First-principles data

| Formula | Space group | Method | Result | measured |
|---|---|---|---|---|
| LuYWO6 (lutetium yttrium tungsten oxide) | No. 2 | DFT-r2SCAN | volume 12.1 Å³ per atom | - |
| Li-Au-Bi compound Li2AuBi | No. 63 | DFT-r2SCAN | shear modulus 16 GPa; Young's modulus 41 GPa | - |
| Mn3Rh4Sb3 | P-3m1 | r2SCAN+rVV10 | formation energy -0.51 eV per atom | - |
| Li7CuFe2O10 (lithium copper iron oxide) | No. 12 | r2SCAN+U | formation energy -1.71 eV per atom | - |
| NeCoF3 | No. 65 | r2SCAN+U | density 4.02 g/cm³; energy above competing phases 45 meV/atom | - |
| Rb2AgTaS4 (rubidium silver tantalum sulfide) | No. 70 | DFT-HSE06 | volume 31.2 Å³ per atom | volume = 29.64 Å³/atom (diffraction) |
| CuMn3Te3Br | No. 194 | DFT-r2SCAN | net magnetic moment 0.00 μB per atom | - |
| Bi2O2Se | I4/mmm | G0W0@r2SCAN (with r2SCAN's spin-orbit coupling added) | calculated least direct gap by G0W0 with spin-orbit coupling 1.77 eV; calculated excess of the least direct gap over the band gap by G0W0 with spin-orbit coupling 0.79 eV | - |
| KTaCl6 (potassium tantalum chloride) | No. 85 | r2SCAN+rVV10 | density 3.13 g/cm³; energy above competing phases 14 meV/atom; cohesive energy 3.99 eV/atom | - |
| TlSn2SbO8 | No. 44 | r2SCAN+rVV10 | bulk modulus 189 GPa | - |
| Mn2IBrCl2 | No. 160 | r2SCAN+rVV10 | volume 26.2 Å³ per atom | - |
| Fe2AuF3 (iron gold fluoride) | No. 119 | r2SCAN+U | density 5.36 g/cm³; energy above competing phases 397 meV/atom | - |